Simulation summary

| compound | symmetry | system | experiment | method | remark | result |
|---|---|---|---|---|---|---|
| ZrNbSe4 | I-4m2, No. 119 | -1.5% strain applied along the [001] axis | - | PBEsol | - | phonon resistivity ρph perpendicular to c at T = 300 K 108.8 μΩ·cm; c-axis ρe-ph at 300 K 175.0 μΩ·cm; λe-ph 0.856; electronic MFP λe (T = 300 K) 2.214 nm |
| MgY2Au | P4/mmm, No. 123 | - | - | MACE-MPA-0 (machine-learned potential) | - | lowest ω_opt(Γ) (< 0 if imaginary) 70.71 cm⁻¹ |
| CsTlCu2Br3Cl | P1, No. 1 | biaxially strained by +2.4% in the (001) plane, cell otherwise fixed | - | PBEsol | - | calculated minimum direct band gap 2.630 eV |
| MgCd2ZnO4 | Pmm2, No. 25 | - | - | DD-r²SCANH | - | calculated minimum direct band gap 2.605 eV |
| InGa2AlAs4 | P-42m | - | - | PBEsol | - | E_f -0.30 eV atom⁻¹ |
| MgZn2S2Se | I-4m2, No. 119 | applied [110]–[001] shear of +0.75% | - | HSE06 | - | calculated Eg 3.16 eV |
| RbSnH | P2_1/m, No. 11 | in the KSnH lattice | - | TASK | - | calculated minimum direct band gap 1.354 eV |
| Pb4Zn2S3Se3 | P3m1 | - | - | LDA | without LO-TO splitting | highest optical phonon frequency at Γ 303 cm⁻¹ |
| ZnLaPtAu | R3m | - | - | PBEsol | - | elastic tensor component C13 75.18 GPa; elastic tensor component C33 122.4 GPa; elastic tensor component C44 33.75 GPa; polarization-averaged intraband plasma energy 4.960 eV; bare in-plane plasma frequency ωp,ab 5.462 eV; ħω_p,c 3.760 eV |
| BaLa2SnO6 | R3, No. 146 | - | - | r2SCAN | - | atomic volume 16.9 Å³ per atom |
| PSCl | P3m1, No. 156 | - | - | r²SCAN+D3(BJ) | - | lowest ω_opt(Γ) (< 0 if imaginary) 13.43 cm⁻¹ |
| Al4AsSb3 | P3m1, No. 156 | - | - | PBEsol | - | elastic tensor component C33 117.7 GPa; elastic tensor component C44 23.65 GPa; VRH Poisson's ratio 0.278; Vickers hardness predicted by an empirical model 4.466 GPa; longitudinal wave velocity of the polycrystalline aggregate 4.839 km s⁻¹; transverse elastic wave velocity in the polycrystal 2.682 km s⁻¹ |
| In2Ga2NSb3 | Cm, No. 8 | at 3 GPa | - | SG4 | - | calculated Eg 0.00 eV |
| Si3N | P6_322, No. 182 | - | - | r2SCAN | - | E_f 0.90 eV atom⁻¹ |
| rutile vanadium(IV) oxide | - | - | - | N12 | - | lowest ω_opt(Γ) (< 0 if imaginary) -280.7 cm⁻¹ |
| CsRb2Ir3S6 | Cm, No. 8 | (001) in-plane biaxial strain of +2% | - | PET-MAD-S 1.6+D3(BJ) (machine-learned potential) | without LO-TO splitting | highest optical phonon frequency at Γ 337 cm⁻¹ |
| NiW3B4 | Cm, No. 8 | applied [100]–[010] shear of +5.4% | - | r²SCAN+rVV10 | - | mean density of states in a window of roughly ±0.2 eV centred on EF 0.345 states/eV per atom; energy difference ΔE with respect to the unstrained lattice 18.02 meV per atom; τ 10.83 GPa |
| AgGaGeSe4 | I-4, No. 82 | uniaxially strained by +2.4% along [100], zero transverse strain | unstrained Ag0.5Ga0.5Ge0.5Se2 (alloy, I-42d): band gap = 2.01 eV (UV-Vis diffuse reflectance) | HSE06 | - | calculated minimum direct band gap 2.186 eV; energy difference ΔE with respect to the unstrained lattice 2.174 meV per atom; uniaxial stress σ (positive in tension) 1.105 GPa |
| LaYO2H2 | P-4m2, No. 115 | superlattice with a 1 + 1 repeat | - | SG4 | - | bulk modulus B 121 GPa |
| Nb2IrCu | P4/mmm, No. 123 | - | - | HSE06 | - | mean density of states in a window of roughly ±0.2 eV centred on EF 0.771 states/eV per atom |
| AlGaTe3 | Cc | +2% biaxial strain in the (100) plane | - | HSE12s | - | calculated Eg 1.21 eV |
| Ba2HfTaO6 | Fm-3m, No. 225 | - | - | PBEsol | - | E_f -3.26 eV atom⁻¹ |
| LiSr2AgO4 | P4/mmm, No. 123 | - | - | r2SCAN | doubtful: two programs disagree under PBEsol | hole effective mass mh* harmonically averaged over directions 1.032 m_0 |
| Al3B2P3As2 | R3m, No. 160 | - | - | rMS-RPBEl | doubtful: it includes the strain energy of another functional's geometry | E_f -0.25 eV atom⁻¹ |
| Sc2O2Se | P-3m1 | - | - | vdW-DF3-opt2 | - | elastic-constant Debye temperature TD 542.6 K |
| Li2TlAsI6 | R-3 | +2% uniaxial strain along [0001] | - | PBEsol | - | energy difference ΔE with respect to the unstrained lattice 0.581 meV per atom; uniaxial stress σ (positive in tension) 0.261 GPa |
| Mg4Zn3O7 | I4/mmm, No. 139 | - | - | AM05 | doubtful: it includes the strain energy of another functional's geometry | E_f -2.18 eV atom⁻¹ |
| SrCdSi | P63/mmc | - | - | PBEsol | - | atomic volume 25.5 Å³ per atom |
| LaPd2Ga | R-3m | - | - | r²SCAN-L | - | E_f -0.83 eV atom⁻¹ |
| Nb4Rh4Sn3Sb | P-43m, No. 215 | biaxially strained by +1% in the (111) plane, cell otherwise fixed | - | HSE03 | - | mean density of states in a window of roughly ±0.4 eV centred on EF 0.792 states/eV per atom; energy difference ΔE with respect to the unstrained lattice 4.702 meV per atom; average in-plane normal stress (+ tensile, − compressive) 3.770 GPa |
| TiSnO4 | I-4m2, No. 119 | - | - | r2SCAN | - | atomic volume 12.7 Å³ per atom |
| MgCdZn2TeS3 | Cm, No. 8 | - | - | r2SCAN | - | average electron effective mass 0.19 m_0 |